formula, symmetry, case, theory, remark, highest optical phonon frequency at Γ [cm^-1], observed
orthorhombic Sn2CuBi2Pd3, Pmm2, -, MACE-MPA-0 (machine-learned potential), without LO-TO splitting, 181, -
rhombohedral AlInO3, R3c, -, MACE-MPA-0 (machine-learned potential), without LO-TO splitting, 650, -
In2AsSb, P3m1, -, DFT (PBEsol), without LO-TO splitting, 203, -
orthorhombic Nb3TaSb4, Pmm2, -, PET-MAD-S 1.6 (machine-learned potential), without LO-TO splitting, 239, -
tetragonal ZnCdSe2, P-4m2, -, r2SCAN meta-GGA, without LO-TO splitting, 196, -
trigonal Ta2Nb, P-3m1, -, revPBE, without LO-TO splitting, 194, -
rhombohedral ZnMgSe2, R-3m, at 0.5 GPa, DFT (PBE), without LO-TO splitting, 262, -
tetragonal In2Ag2IClBr2, P4mm, -, r2SCAN meta-GGA, without LO-TO splitting, 165, -
trigonal Ga2InSc3N6, P3m1, -, PET-OMat-S+D3(BJ) (machine-learned potential), without LO-TO splitting, 667, -
orthorhombic SnPb2SSe2, Immm, -, DFT (PBE), without LO-TO splitting, 178, -
trigonal TeSe, P3221, -, PET-OMat-S+D3(BJ) (machine-learned potential), without LO-TO splitting, 178, -
orthorhombic CsGeI2Br, Pmmm, -, r2SCAN meta-GGA, without LO-TO splitting, 136, -
cubic Ni3Cu, Pm-3m, -, MACE-MPA-0 (machine-learned potential), without LO-TO splitting, 262, -
wurtzite CuI, P63mc, +2% uniaxial strain along [0001], DFT (PBE), without LO-TO splitting, 128, "unstrained CuI (F-43m): highest zone-centre phonon 133 cm⁻¹ (single crystal, 80 K, Raman)"
rhombohedral HfSc2SrO6, R32, -, SevenNet-0 (machine-learned potential), without LO-TO splitting, 714, -
cubic Al2Mo, Fm-3m, -, SevenNet-l3i5 (machine-learned potential), without LO-TO splitting, 219, -
CoAu2Cu, C2/m, -, EAM (force field), without LO-TO splitting, 208, -
Cu2AlGaO4, P-3m1, -, DFT (PBE), without LO-TO splitting, 746, -
trigonal zinc silicon nitride (ZnSiN2), P3m1, -0.5% uniaxial strain along [0001], PET-OMAD-S (machine-learned potential), without LO-TO splitting, 1018, -
tetragonal Ag2Y, I4/mmm, -, MACE-MPA-0 (machine-learned potential), without LO-TO splitting, 149, -
rhombohedral ScTiO3, R3c, -, SevenNet-l3i5 (machine-learned potential), without LO-TO splitting, 540, -
monoclinic Ta2ScYO8, Cm, -, SevenNet-0 (machine-learned potential), without LO-TO splitting, 900, -
fct iron platinum, -, -, SevenNet-l3i5 (machine-learned potential), without LO-TO splitting, 213, -
MoTe2, -, sheet, PET-OMat-S (machine-learned potential), without LO-TO splitting, 291, -